zinc blende BP (F-43m), uniaxial [111] strain of -1.5% / PET-OMat-S (machine-learned potential) (remark: without LO-TO splitting) / maximum zone-center phonon frequency (no LO-TO splitting): 817 cm⁻¹; vs expt.: unstrained BP (zinc blende, F-43m): highest zone-centre phonon = 794 cm⁻¹ (300 K, Raman scattering)
Cd5ZnSe6 (R3) / GLLB-SC / directional harmonic mean hole mass ⟨1/m_h*⟩⁻¹: 0.277 m_0
ordered InSe0.5S0.5 (P-6m2), ordering with P-6m2 symmetry, 0% of pairs unlike / DFT-LDA / computed band gap E_g: 0.32 eV
CaZnSn2O6 (R3) / vdW-DF-cx (remark: doubtful) / directional harmonic mean hole mass ⟨1/m_h*⟩⁻¹: 2.365 m_0
Mo2VReS8 (P-6m2), +2% biaxial strain in the (0001) plane / PBE+D3(BJ) / V/N: 17.5 Å3/atom
WMo4As4P (Cm), under biaxial strain of +1.6% in the (001) plane / DFT (PBEsol) / lattice parameter a: 14.62 Å / b-axis lattice constant: 3.345 Å / lattice constant c: 6.529 Å / D_calc: 9.414 g cm⁻³ / average nearest-neighbor distance: 2.495 Å / d_min(P–first shell): 2.442 Å
Na2Si2O5 (I41/a) / DFT (PBE) / conduction-band effective mass: 0.52 m_0
TaO2, sheet / r2SCAN meta-GGA / N(E) within ~0.2 eV of E_F: 0.880 states/eV per atom
CrMnTe2 (Pmma), initial structure Pmc2_1 / DFT (PBE) / computed band gap E_g: 0.00 eV
ordered Ge0.5Si0.5P (P3m1) / DFT-LDA (remark: doubtful) / conduction-band effective mass: 0.34 m_0
RuRh (P2/m) / DFT (PBE) / DOS at E_F: 1.091 states/eV per atom
Mg3SeTe2 (P3m1) / PET-OMAD-S+D3(BJ) (machine-learned potential) (remark: without LO-TO splitting) / maximum zone-center phonon frequency (no LO-TO splitting): 311 cm⁻¹
Fe5CoNi4 (P2/m), under biaxial strain of +0.5% in the (001) plane / PET-OMat-S (machine-learned potential) / energy difference ΔE with respect to the unstrained lattice: 0.628 meV per atom / direction-averaged in-plane stress σ_ip (positive for tension): 1.755 GPa
tetragonal perovskite BaTiO3, uniaxial [001] strain of +1.6% / DFT (PBEsol) (remark: doubtful) / directional harmonic mean hole mass ⟨1/m_h*⟩⁻¹: 1.282 m_0
NaCrNbS4 (P2/m) / PET-OMat-S (machine-learned potential) / formation enthalpy: -0.95 eV/atom
ordered Sc0.8Al0.2N (Immm), under biaxial strain of +1.5% in the (001) plane / r2SCAN meta-GGA / longest center-to-vertex distance in the Al coordination polyhedron: 2.263 Å / out-of-plane strain ε_⊥ for the (001) orientation: -0.605 %
Zr2HfN3 (Immm) / DFT-LDA (remark: doubtful: it includes the strain energy of another functional's geometry) / formation enthalpy: -2.18 eV/atom
NbSiC2 (P3m1) / PET-OMat-S (machine-learned potential) / B_0: 188 GPa
HfMg (P-6m2) / DFT (PBE) / V/N: 22.0 Å3/atom
In5GaSe6, two-dimensional structure / r2SCAN meta-GGA (remark: doubtful) / E_vac − E_VBM: 6.22 eV
Na2PdC2 (P-3m1), under biaxial strain of +1% in the (0001) plane / DFT (PBE) (remark: doubtful) / directional harmonic mean hole mass ⟨1/m_h*⟩⁻¹: 0.794 m_0
Ir2Ni6GeSi7 (Pm) / DFT (PBEsol) / formation enthalpy: -0.59 eV/atom
NbP (I41md), under biaxial strain of -3% in the (100) plane / DFT (PBE) / energy difference ΔE with respect to the unstrained lattice: 28.30 meV per atom / direction-averaged in-plane stress σ_ip (positive for tension): -9.711 GPa
Mg3CdZn2Se6 (P3m1) / r²SCAN+D4 / computed minimum direct energy gap: 1.848 eV
GaBi (P4/mmm) / SCAN (remark: doubtful: it relaxed to a cell whose proportions differ from the given one's by over 8%) / formation enthalpy: 0.22 eV/atom
ZnCr2O4 (I41/amd), +2.25% (001) biaxial strain, out-of-plane dimension fixed / rigid-ion Morse (force field) (remark: doubtful) / energy difference ΔE with respect to the unstrained lattice: 13.42 meV per atom / direction-averaged in-plane stress σ_ip (positive for tension): 8.682 GPa
ordered Hg0.4Zn0.6O (R3m) / DFT-LDA / formation enthalpy: -1.19 eV/atom
ZnTe (P63mc), uniaxial [11-20] strain of +0.75% / DFT (PBEsol) / directional harmonic mean hole mass ⟨1/m_h*⟩⁻¹: 0.202 m_0 / energy difference ΔE with respect to the unstrained lattice: 0.247 meV per atom / tension-positive uniaxial stress: 0.499 GPa; vs expt.: unstrained ZnTe (F-43m): hole mass = 0.65 m_e (298 K)
ordered Cd0.5Zn0.5S (P3m1) / DFT-LDA (remark: doubtful: it includes the strain energy of another functional's geometry) / total energy with respect to the R3m structure: 1.42 meV per atom
Ba2ZrTiO6 (P4mm), -3% (110) biaxial strain, out-of-plane dimension fixed / DFT (PBEsol) / energy difference ΔE with respect to the unstrained lattice: 30.05 meV per atom / direction-averaged in-plane stress σ_ip (positive for tension): -12.84 GPa
VSn2 (P6422), uniaxially strained by +3.6% along [0001], zero transverse strain / DFT (PBEsol) / average nearest-neighbor distance: 2.926 Å / d_min(Sn–first shell): 2.926 Å / longest center-to-vertex distance in the Sn coordination polyhedron: 3.054 Å
Ga2SeS (P-6m2) / PBE+D3(BJ) (remark: without LO-TO splitting) / maximum zone-center phonon frequency (no LO-TO splitting): 342 cm⁻¹; vs expt.: GaSe0.5S0.5 (alloy, layered hexagonal, P63/mmc): highest zone-centre phonon = 340 cm⁻¹ (Raman spectroscopy)